DFT results

1. tetragonal LuBa2Si2O6F3 in No. 123: PBEsol ΔSCF, scaled to measurement estimated energy of Ce³⁺'s lowest 4f-5d absorption 3.36 eV
2. Zr2TaN3 in I4/mmm: r2SCAN net magnetic moment 0.00 μB per atom
3. monoclinic BiAl8Zn8As7S8 in No. 8: r²SCANh volume 21.7 Å³ per atom
4. CsRh3O6 in P-4, (110) surface: r2SCAN work function 3.09 eV
5. hexagonal CoScSi in No. 189: r2SCAN density 4.93 g/cm³, energy above competing phases 87 meV/atom, cohesive energy 5.17 eV/atom, states at Fermi level 0.28 per eV per atom
6. Ca15ThSn16O48 in R3: B3LYP density 5.22 g/cm³
7. Rh2FeAl in Fm-3m, (110) surface: r2SCAN surface energy 2.08 J/m²
8. monoclinic Nb8Cu9O24 in No. 12: r2SCAN formation energy -2.07 eV per atom